Task: estimate the r2SCAN+DMFT at 600 K, paramagnetic result for Li4Ni3Pd3Nb2O16 [C2/m] (double counting: following, bands: r2scan, kelvin: 600).
Answer: paramagnetic bandgap E_g calculated with DMFT 1.6 eV, largest PM-state long-lived site magnetic moment along one axis calculated with DMFT 1.86 μ_B and largest DMFT instantaneous local moment m_inst along the spin quantisation axis 1.90 μ_B

Q: What does PBEsol+DMFT at 600 K, paramagnetic give for Mg2CoO4 [P4122, no. 91] (double counting: following, bands: pbesol, kelvin: 600)?
A: The paramagnetic bandgap E_g calculated with DMFT is 0.4 eV, the largest PM-state long-lived site magnetic moment along one axis calculated with DMFT is 1.03 μ_B and the largest DMFT instantaneous local moment m_inst along the spin quantisation axis is 1.56 μ_B.

Task: estimate the PBEsol+DMFT at 600 K, paramagnetic result for ordered MoOBr0.5Cl2.5 [Cm, no. 8] (double counting: following, bands: pbesol, kelvin: 600).
Answer: paramagnetic bandgap E_g calculated with DMFT 0.3 eV, largest PM-state long-lived site magnetic moment along one axis calculated with DMFT 0.89 μ_B and largest DMFT instantaneous local moment m_inst along the spin quantisation axis 1.74 μ_B

Task: estimate the r2SCAN+DMFT at 600 K, paramagnetic result for Ni3MoO6 [R3, no. 146] (double counting: following, bands: r2scan, kelvin: 600).
Answer: paramagnetic bandgap E_g calculated with DMFT 2.5 eV, largest PM-state long-lived site magnetic moment along one axis calculated with DMFT 1.86 μ_B and largest DMFT instantaneous local moment m_inst along the spin quantisation axis 1.90 μ_B

Task: estimate the PBEsol+DMFT at 600 K, paramagnetic result for tetragonal bismuth cobaltite [P4mm, no. 99] (double counting: following, kelvin: 600).
Answer: paramagnetic bandgap E_g calculated with DMFT 1.8 eV, largest PM-state long-lived site magnetic moment along one axis calculated with DMFT 3.70 μ_B and largest DMFT instantaneous local moment m_inst along the spin quantisation axis 3.70 μ_B
In the lab, BiCoO3 (tetragonal perovskite, P4mm) shows a band gap of 1.7 eV (powder, soft X-ray emission and absorption).

Q: What does PBEsol+DMFT at 600 K, paramagnetic give for Fe5O8 [P43212] (double counting: following, bands: pbesol, kelvin: 600)?
A: The paramagnetic bandgap E_g calculated with DMFT is 1.1 eV, the largest PM-state long-lived site magnetic moment along one axis calculated with DMFT is 4.68 μ_B and the largest DMFT instantaneous local moment m_inst along the spin quantisation axis is 4.71 μ_B.

Q: What does r2SCAN+DMFT at 600 K, paramagnetic give for Sc3MoO6 [Ia-3] (double counting: following, bands: r2scan, kelvin: 600)?
A: The paramagnetic bandgap E_g calculated with DMFT is 2.3 eV, the largest PM-state long-lived site magnetic moment along one axis calculated with DMFT is 2.76 μ_B and the largest DMFT instantaneous local moment m_inst along the spin quantisation axis is 2.93 μ_B.

Q: What does PBEsol+DMFT at 600 K, paramagnetic give for Li5Cu3Mn4O12 [C2/m, no. 12] (double counting: following, bands: pbesol, kelvin: 600)?
A: The paramagnetic bandgap E_g calculated with DMFT is 1.5 eV, the largest PM-state long-lived site magnetic moment along one axis calculated with DMFT is 3.00 μ_B and the largest DMFT instantaneous local moment m_inst along the spin quantisation axis is 3.16 μ_B.

Task: estimate the PBEsol+DMFT at 600 K, paramagnetic result for Mg2HfV2O6 [Pnma, no. 62] (double counting: following, bands: pbesol, kelvin: 600).
Answer: paramagnetic bandgap E_g calculated with DMFT 2.7 eV, largest PM-state long-lived site magnetic moment along one axis calculated with DMFT 2.87 μ_B and largest DMFT instantaneous local moment m_inst along the spin quantisation axis 2.96 μ_B

Task: estimate the PBEsol+DMFT at 600 K, paramagnetic result for YGeRuO6 [P-31c, no. 163] (double counting: following, bands: pbesol, kelvin: 600).
Answer: paramagnetic bandgap E_g calculated with DMFT 1.4 eV, largest PM-state long-lived site magnetic moment along one axis calculated with DMFT 2.44 μ_B and largest DMFT instantaneous local moment m_inst along the spin quantisation axis 2.74 μ_B

Q: What does r2SCAN+DMFT at 600 K, paramagnetic give for NiAlO2 [P21/m, no. 11] (double counting: following, bands: r2scan, kelvin: 600)?
A: The paramagnetic bandgap E_g calculated with DMFT is 0.0 eV, the largest PM-state long-lived site magnetic moment along one axis calculated with DMFT is 0.48 μ_B and the largest DMFT instantaneous local moment m_inst along the spin quantisation axis is 1.06 μ_B.